DFT results

| compound | symmetry | system | functional | remark | result | measured |
|---|---|---|---|---|---|---|
| Zr3Rh2IrIn3 | #174 | - | LDA | - | formation energy per atom -0.68 eV atom⁻¹ | - |
| Mg2Zr5O12 | #2 | temperature: 300 | r²SCAN | - | c-axis lattice thermal conductivity at room temperature from the Boltzmann transport equation with r2SCAN 3.46 W/m-K | - |
| OsGe2 | C2/m | - | r²SCAN | - | shear modulus 120 GPa; modulus of elasticity 294 GPa | - |
| AgAuAs2Te2 | P21 | - | r2SCAN+rVV10 | without scattering by electrons | κ_lat along the a axis at room temperature from the phonon Boltzmann equation in r2SCAN 1.60 W/m-K; lattice contribution to the thermal conductivity along b at room temperature (Boltzmann transport, r2SCAN meta-GGA) 1.86 W/m-K; c-axis lattice thermal conductivity at room temperature from the Boltzmann transport equation with r2SCAN 0.34 W/m-K; average lattice thermal conductivity κL at room temperature without isotope scattering (Boltzmann transport equation, r2SCAN) 1.27 W/m-K; max. principal κL (300 K, BTE, r2SCAN) 1.86 W/m-K | - |
| NaC6 | #191 | spin-orbit: if heavy | isotropic Eliashberg theory in r2SCAN | - | isotropic Eliashberg Tc 24.5 K | - |
| PdTe2 | #58 | - | r²SCAN | - | volume per atom 25.9 Å³/atom | PdTe2 (P-3m1): volume = 23.90 Å³/atom (113 K, diffraction) |
| Ca6La6ScGa6Al6Hf6SbO48 | #148 | - | r²SCAN | - | volume per atom 12.9 Å³/atom | - |
| LaNiO | R-3m | - | r²SCAN | - | formation energy per atom -2.02 eV atom⁻¹ | - |
| SiC | #62 | - | r2SCAN, without spin-orbit coupling, over all directions | - | electron effective mass m* 0.40 m₀ | SiC (phase not stated): electron mass = 0.6 m_e (mean value) |
| AgCuZnSiTe4 | #7 | - | TASK | - | excess of the minimum direct energy gap over Eg (DFT, TASK functional) 0.04 eV | - |
| Li2BaSn2Te4 | R-3m | - | r2SCAN+rVV10 | - | formation energy per atom -0.92 eV atom⁻¹ | - |
| CoRuP | #129 | - | r²SCAN | - | bulk modulus B 246 GPa | - |
| MnCo3 | #65 | - | r²SCAN | - | largest atomic magnetic moment 3.40 μB; net magnetization 2.30 T; absolute spin polarisation at the Fermi level 45 %; magnetic energy difference ΔE = E_other − EFM (lowest-energy other order) 255 meV per magnetic atom | Co0.75Mn0.25 (alloy, Fm-3m): ordered moment = 0.6 μB (for Co, average moment), saturation moment per atom = 0.5 μB (magnetisation) |
| B19 MoIr | Pmma | - | r²SCAN | - | net magnetization 0.00 μ_B/atom | - |
| LiBe6 | #148 | - | r²SCAN | - | shear modulus 55 GPa; modulus of elasticity 139 GPa | - |
| Y2GaP | Cmcm | - | r²SCAN | - | volume per atom 23.6 Å³/atom | - |